Task: estimate the PBEsol result for a neutral H interstitial in TaNb3N4 [P-6m2] (24-atom cell).
Answer: N(E) within ~0.4 eV of E_F 0.096 states/eV per atom

Q: What does rVV10 give for neutral Sn_Ge (site 1 of 4) in ordered Sn0.2Ge0.8Se0.2Te0.8 [Cm] (30-atom cell)?
A: The computed largest gap near E_F is 0.654 eV and the computed HOMO-LUMO gap is 0.654 eV.

Q: What does PBEsol+D3(BJ) give for the (11-20) surface of In5P2AsSb2 [R3m] (8.7 Å film)?
A: The EA is 3.84 eV.

Task: estimate the PBE result for a (11-20) slab of B4 MgO (6.6 Å film).
Answer: VBM depth below vacuum 5.67 eV
As measured, MgO (Fm-3m) has an ionisation energy of 9.1 eV (UPS).

Q: What does r2SCAN+SOC give for the (100) surface of TiWO4 [I-4m2] (5.8 Å film)?
A: The N(E) within ~0.2 eV of E_F is 0.454 states/eV per atom.

Task: estimate the LDA result for Y3C2Br [P-3m1].
Answer: G_VRH 59.49 GPa, aggregate Young's modulus Y (VRH) 147.8 GPa, C11 202.4 GPa, C12 59.69 GPa, C13 47.12 GPa and C33 156.4 GPa

Q: What does PBEsol give for neutral O_i in yttrium scandium aluminum nitride (YSc2AlN4) [R3m] (32-atom cell, from the pure elements)?
A: The ΔE_f is 0.11 eV.

Q: What does r2SCAN give for a (100) slab of ordered PdGe0.5Si0.5 [P21] (14.8 Å film)?
A: The computed band gap E_g is 0.00 eV.

Task: estimate the PBE result for the (11-20) surface of ScInAl2N4 [P3m1] (8.3 Å film).
Answer: EA 3.32 eV

Task: estimate the LAK result for niccolite (NiAs).
Answer: N(E) within ~0.4 eV of E_F 0.464 states/eV per atom

Task: estimate the PBEsol result for tantalum tungsten silicide (TaWSi4) [Cmmm].
Answer: N(E) within ~0.2 eV of E_F 0.234 states/eV per atom

Task: estimate the SevenNet-0+D3(BJ) (machine-learned potential) result for ordered In2Si1.5Ge0.5O7 [R-3m].
Answer: E_f -2.14 eV atom⁻¹

Q: What does optB88-vdW give for Bi_Ge in GeSi2N4 [Imma] (1 in 4) (remark: doubtful: it includes the strain energy of another functional's geometry)?
A: The substitution energy E_sub is 6.13 eV.

Q: What does LDA give for intermetallic La3Sc [P63/mmc]?
A: The V/N is 30.2 Å3/atom.

Task: estimate the optB88-vdW result for Si5C3Ge2 [Cm].
Answer: N(E) within ~0.4 eV of E_F 0.111 states/eV per atom

Q: What does PBE give for beta-MnB?
A: The total magnetic moment per atom is 0.89 μ_B/atom.
As measured, MnB (Pnma) has a saturation moment per atom of 0.915 μB (orthorhombic FeB-type, ceramic, 5 K, SQUID magnetic hysteresis).